{"compound": "wurtzite MgSe", "space_group": "P63mc", "method": "r2SCAN+rVV10", "bulk modulus B [GPa]": 51, "experiment": "MgSe (Fm-3m): bulk modulus 62.8 GPa (powder, energy-dispersive X-ray diffraction under pressure)"}
{"compound": "BaMg3Hg2", "space_group": "C2/m", "method": "DFT-r2SCAN", "net magnetization [μ_B/atom]": 0.00}
{"compound": "Ag2GaBSe4", "space_group": "I-4, #82", "method": "DFT-HSE06", "Nv*K* (electrons, HSE06)": 0.9, "smallest principal electron effective mass (HSE06) [m_e]": 0.15, "me* (HSE06, heaviest direction) [m_e]": 0.15, "min[E_CB2(k) − E_CB1(k)] for k near the CBM (HSE06) [eV]": 0.94, "assured electron complexity factor (HSE06)": 0.9, "assured m*_DOS,e (HSE06) [m_e]": 0.15}
{"compound": "Y2Pt8B", "space_group": "Amm2, #38", "method": "DFT-r2SCAN", "volume per atom [Å³ per atom]": 17.1}
{"compound": "LaCu7O12", "space_group": "Im-3", "system": "temperature: 300", "method": "r2SCAN+U", "Γ_4ph/Γ_total of heat-carrying phonons at 300 K (r2SCAN+U, BTE) [%]": 4.0}
{"compound": "tetragonal ZrF4", "method": "an optimally tuned hybrid with spin-orbit coupling", "theoretical bandgap energy [eV]": 10.07}
{"compound": "In2O(PO4)", "space_group": "P-1, #2", "method": "DFT-r2SCAN", "net magnetization [μ_B/atom]": 0.00}
{"compound": "TlNbB2O6", "space_group": "Pna21, #33", "method": "DFT-r2SCAN", "shear modulus G [GPa]": 26, "Young's modulus [GPa]": 64}
{"compound": "L10 MnGa", "space_group": "P4/mmm, #123", "method": "DFT-r2SCAN", "net magnetization [μ_B/atom]": 0.00}
{"compound": "ScSbS3", "space_group": "Pnma", "method": "DFT-r2SCAN", "volume per atom [Å³ per atom]": 23.7}
{"compound": "Dy2BC", "space_group": "Cmcm, #63", "method": "DFT-r2SCAN", "remark": "4f moments left out", "net magnetization [μ_B/atom]": 0.00}
{"compound": "Ba4Zr3O10", "space_group": "I4/mmm, #139", "method": "G0W0@r2SCAN, before the exciton", "theoretical G0W0 band gap without excitonic effects [eV]": 5.22}
{"compound": "Cr2F5", "space_group": "C2/c", "method": "r2SCAN+rVV10", "volume per atom [Å³ per atom]": 12.4, "experiment": "volume 12.87 Å³/atom (diffraction)"}
{"compound": "BiRu2O6", "space_group": "P-31m, #162", "method": "DFT-r2SCAN", "volume per atom [Å³ per atom]": 12.8}
{"compound": "2H-YCuO2", "space_group": "P63/mmc, #194", "method": "DD-r2SCANH with spin-orbit coupling", "difference between the lowest direct and fundamental band gaps (E_dir − Eg) in DD-r2SCANH [eV]": 0.11}
{"compound": "Ruddlesden-Popper Ca3Ti2O7", "method": "Boltzmann equation in r2SCAN", "proportion of κL due to wave-like phonon tunnelling at 300 K (Boltzmann equation, r2SCAN) [%]": 33.07, "κph anisotropy (most conductive over least conductive direction) at T = 300 K in r2SCAN": 1.12, "κ_lat along the lowest-conductivity axis (T = 300 K, r²SCAN) [W/mK]": 3.19, "mean phonon Γ/ω (r2SCAN, 300 K) [%]": 3.8, "isotropic average of the lattice thermal conductivity tensor at 300 K (Boltzmann transport, r2SCAN meta-GGA) [W/mK]": 3.42}
{"compound": "Sc2Hf3Ge4", "space_group": "Pnma", "method": "DFT-r2SCAN", "remark": "the magnetic order is undecided", "maximum magnetic moment on an individual atom [Bohr magnetons]": 0.14, "magnetization [T]": 0.06, "magnitude of the spin polarisation P at the Fermi energy [%]": 8, "E(lowest non-FM order) − E(FM) [meV per magnetic atom]": 1}
{"compound": "Sc2WO6", "space_group": "P42/mnm", "method": "MPB, on r2SCAN with the gap of HSE06", "short-wavelength limit of anomalous group-velocity dispersion in a waveguide [nm]": 634}
{"compound": "Mg2SnSe4", "space_group": "Pnma", "method": "r2SCAN+rVV10", "crystallographic density Dx [g cm⁻³]": 4.59, "ΔE vs. competing phases [meV atom⁻¹]": 11, "cohesive energy per atom [eV per atom]": 3.58}
{"compound": "ordered CdTe0.8S0.2", "space_group": "I-4, #82", "system": "temperature: 300", "method": "r2SCAN+rVV10", "lattice thermal conductivity along [001] at 300 K obtained by solving the BTE with r2SCAN force constants [W/mK]": 3.15}
{"compound": "La2Cu2MgO6", "space_group": "I4/mmm", "method": "r2SCAN+U with the gap of HSE06, with independent particles", "film extinction coefficient at 193 nm": 0.33, "film refractive index at 193 nm": 2.49}
{"compound": "MnFe4SiB2", "space_group": "I4/mcm", "method": "DFT-r2SCAN", "formation energy [eV per atom]": -0.28}
{"compound": "NaTiF4", "space_group": "Pbcn, #60", "method": "r2SCAN+U", "remark": "without LO-TO splitting", "highest phonon wavenumber at q = 0 (without LO–TO splitting) [cm^-1]": 676}
{"compound": "Tb3AlS6", "space_group": "Cmc21, #36", "method": "r2SCAN+rVV10", "bulk modulus B [GPa]": 74}
{"compound": "Pb3CdSe4", "space_group": "Cmmm, #65", "system": "carriers: holes, per-atom: 0.05", "method": "DFT-r2SCAN", "r2SCAN Tc for p-type doping of 0.05 holes per atom [K]": 2.5, "anisotropic Tc at a doping of 0.05 holes per atom (r2SCAN) [K]": 3.0, "r2SCAN electron-phonon coupling constant λ at a doping of 0.05 holes per atom": 0.659, "logarithmic average frequency of the Eliashberg function α²F(ω) from r2SCAN with 0.05 doped holes per atom [meV]": 7.9}
{"compound": "Rh4Cu", "space_group": "R-3m, #166", "system": "(01-18) surface plane", "method": "DFT-r2SCAN", "specific surface energy [J m⁻²]": 2.28}
{"compound": "Cu8Ge", "space_group": "I4/mmm, #139", "method": "DFT-r2SCAN", "crystallographic density Dx [g cm⁻³]": 9.06, "ΔE vs. competing phases [meV atom⁻¹]": 10, "cohesive energy per atom [eV per atom]": 3.88, "Fermi-level density of states [per eV per atom]": 0.28}
{"compound": "TlIBr2", "space_group": "R-3m", "method": "G0W0 with spin-orbit coupling", "theoretical bandgap energy [eV]": 3.07}
{"compound": "LaMg4Pd", "space_group": "Pmma, #51", "method": "r2SCAN with the coupling to phonons", "r2SCAN electronic specific heat coefficient γ, including any spin-orbit correction [mJ/(mol K²)]": 15.80}
{"compound": "SrS2", "space_group": "I4/mcm, #140", "method": "DFT-HSE06", "theoretical bandgap energy [eV]": 2.34, "experiment": "SrS2 (C2/c): band gap 2.47 eV (nanostructure, diffuse reflectance)"}
{"compound": "Ti2Si2O7", "space_group": "C2/m, #12", "method": "DFT-PBEsol", "bulk modulus B [GPa]": 174}
{"compound": "ThRu3C", "space_group": "Pm-3m, #221", "system": "(100) surface plane", "method": "DFT-r2SCAN", "specific surface energy [J m⁻²]": 2.16}